Calculated properties

Ni$_2$PdSc$_3$(101) surface (P4/mmm, no. 123), 12.0 Å film | hybrid DFT (HSE06) | density of states within about 0.2 eV of the Fermi level: 0.510 states/eV per atom
Cr3Fe3GeAs2 (P-62m), (10-10) surface, 10.2 Å film | hybrid DFT (HSE06) | computed band gap: 0.00 eV
ZnYPS, neutral P-on-S antisite in a sheet, 32-atom cell, from the pure elements | DFT (LDA) (remark: doubtful: it includes the strain energy of another functional's geometry) | defect formation energy: 3.37 eV
VMn$_2$PO$_7$ (Cm, no. 8), Al at the Mn position, 1 in 8 | hybrid DFT (HSE06) (remark: doubtful: the cell isn't fully relaxed) | substitution energy: -2.21 eV
Al$_5$P$_3$AsSb (R3m, no. 160), O at the P position (site 2 of 3), 1 in 12 | SOGGA (remark: doubtful) | net spin moment of the cell: 0.334 μB | largest spin moment on one atom: 0.036 μB
CsH4AlO2F4 (C2/c), neutral H interstitial, 24-atom cell | DFT (LDA) | net spin moment of the cell: 1 μB | largest spin moment on one atom: 0.710 μB
Zn$_5$Mg$_3$Se$_4$Te$_4$ (Pm, no. 6), Sb at the Te position (site 3 of 4), 1 in 8 | DFT-PBEsol (remark: doubtful) | substitution energy: 1.67 eV
TaLa$_6$O$_{12}$ (R$\bar{3}$, no. 148), neutral Cu at an interstitial site, 38-atom cell | hybrid DFT (HSE06) | net spin moment of the cell: 1 μB | largest spin moment on one atom: 0.632 μB
Na3Ca2BiO6 (Fddd), (001) surface, 10.0 Å film | DFT (LDA) | ionization potential: 4.16 eV
AlPdTi(10$\bar{1}$0) surface (P6$_3$/mmc, no. 194), 15.4 Å film | DFT (r2SCAN) | mean distance to the nearest neighbour: 2.554 Å | distance between the film's outermost nuclei: 14.16 Å | shortest distance between two atoms: 2.441 Å
AgYSe$_2$(100) surface (P$\bar{4}$2$_1$m, no. 113), 16.6 Å film | DFT (r2SCAN) | surface energy: 0.56 J/m²
Sc3Ru2Al (P4/mmm) | PET-MAD-S 1.6 (machine-learned potential) | bulk modulus: 107 GPa
Si2SSe3 (C2/m) | HSE06+D3 | lattice constant a: 11.93 Å | lattice constant b: 5.770 Å | lattice constant c: 11.95 Å | density: 3.086 g/cm³ | mean distance to the nearest neighbour: 2.226 Å | β of the conventional cell: 121.8 °
ordered InAs$_{0.2}$Sb$_{0.8}$(010) surface (Imm2, no. 44), 11.4 Å film | DFT (r2SCAN) | electron affinity: 4.03 eV
Sn$_4$La$_4$ZnMg$_3$ (C2/m, no. 12) | DFT-PBEsol (remark: doubtful: it relaxed to a cell whose proportions differ from the given one's by over 8%) | volume: 27.3 Å³ per atom
wurtzite cadmium oxide | r2SCAN+SOC | volume: 16.2 Å³ per atom [measured: CdO (Fm-3m): volume = 12.94 Å³/atom (diffraction)]